First-principles data

LiZr3P4 (Pm-3m)
functional: r2SCAN
average volume per atom: 18 Å3/atom

ZrTc₂Ga (Fm3̄m, No. 225)
functional: r2SCAN
ρ_calc: 9.34 g cm⁻³
E_hull (compound itself excluded from the hull): 239 meV per atom
DOS(EF): 1.08 per eV per atom

CaHgO₂ (R3̄m, No. 166)
functional: r2SCAN
calculated energy band gap: 2.8 eV

ScIn4N5 (Cmc21)
functional: r2SCAN
formation energy from the elements: -0.5 eV atom⁻¹

LiDyO₂ (P2₁/c, No. 14)
functional: r2SCAN
high-frequency relative permittivity: 3.49
frequency of the lowest-lying optical mode: 95 1/cm
ω_max(Γ) with LO–TO splitting: 710 1/cm
frequency of Li vibrating in phase with its periodic images: 431 1/cm

Re₃C (P6₃/mmc, No. 194)
functional: r2SCAN
formation energy from the elements: 0.1 eV atom⁻¹

Sr₂(S₂O₇)(SO₄) (P1, No. 1)
functional: r2SCAN+rVV10
formation energy from the elements: -2.1 eV atom⁻¹

WReSb (F-43m)
functional: r2SCAN
ρ_calc: 14.01 g cm⁻³
cohesion energy: 5.65 eV atom⁻¹
DOS(EF): 0.126 per eV per atom

La₂Zn₆Ge₃ (P6̄2m, No. 189)
functional: r2SCAN
ρ_calc: 6.99 g cm⁻³
E_hull (compound itself excluded from the hull): -18 meV per atom
cohesion energy: 3.09 eV atom⁻¹
DOS(EF): 0.10 per eV per atom

Tl2Hg3S4 (C2/c)
functional: r2SCAN
high-frequency relative permittivity: 8.35

Li₃Pt₂Sb₂ (R3̄m, No. 166), non-spin-polarized
functional: r2SCAN
average volume per atom: 18 Å3/atom

1T-LiTiS2 (P-3m1), wavelength: 633, thickness: 10
functional: PBE, from the optical spectrum
Drude plasma frequency: 3.69 eV

ScAg₂ (I4/mmm, No. 139)
functional: PBEsol
ρ_calc: 8.01 g cm⁻³
DOS(EF): 0.39 per eV per atom

Ti₃Sb (Pm3̄n, No. 223)
functional: r2SCAN
average volume per atom: 18 Å3/atom
experimental value: volume = 17.76 Å³/atom (diffraction)

RbAlO₂ (Fd3̄m, No. 227)
functional: r2SCAN
total magnetic moment per atom: 0.0 Bohr magnetons per atom

CaPd₂As₂ (I4/mmm, No. 139), compare: mixture
functional: RPBE
Eg (RPBE): 0.00 eV
experimental value: band gap = 0 eV (a metal, no gap)

NbSe₂S₂ (P1̄, No. 2)
functional: r2SCAN+rVV10
total magnetic moment per atom: 0.0 Bohr magnetons per atom

Na₃ScAl₂F₁₂ (C2, No. 5)
functional: r2SCAN
average volume per atom: 14 Å3/atom

chalcopyrite MgSiAs₂
functional: HSE06
calculated energy band gap: 1.8 eV
experimental value: band gap = 1.83 eV

RbClO4 (Pnma)
functional: r2SCAN
average volume per atom: 17 Å3/atom
experimental value: volume = 16.82 Å³/atom (diffraction)

Zn3Ge2Te5 (R3m)
functional: r2SCAN+rVV10
average volume per atom: 28 Å3/atom

CaPd₂Si₂ (I4/mmm, No. 139)
functional: r2SCAN
hyperbolic window width ΔE: 0.00 eV
perceptual lightness L*: 81
smallest eigenvalue of the plasma frequency tensor: 5.19 eV
LSPR quality factor −ε′/ε″ (λ = 633 nm): 0.92
reflectivity at 633 nm: 67 %
visible light transmittance of a 10 nm thick film: 44 %

AgBi₂Se₃Cl (P2₁/m, No. 11)
functional: r2SCAN+rVV10
ρ_calc: 7.45 g cm⁻³
E_hull (compound itself excluded from the hull): -4 meV per atom
cohesion energy: 3.07 eV atom⁻¹

Lu₂Ni₂Pb (Cmmm, No. 65)
functional: r2SCAN+rVV10
transport spin polarisation Pt (negative for minority spin): 0.0 %
root-mean-square Fermi speed ⟨v_F²⟩^(1/2): 5.61 10⁵ m/s
minimum plasma energy ħω_p over all directions: 2.87 eV
ρ0λ: 12.8 10⁻¹⁶ Ω m²
(ρλ)_min (best transport axis): 10.1 10⁻¹⁶ Ω m²
highest ρλ among the transport axes: 27.2 10⁻¹⁶ Ω m²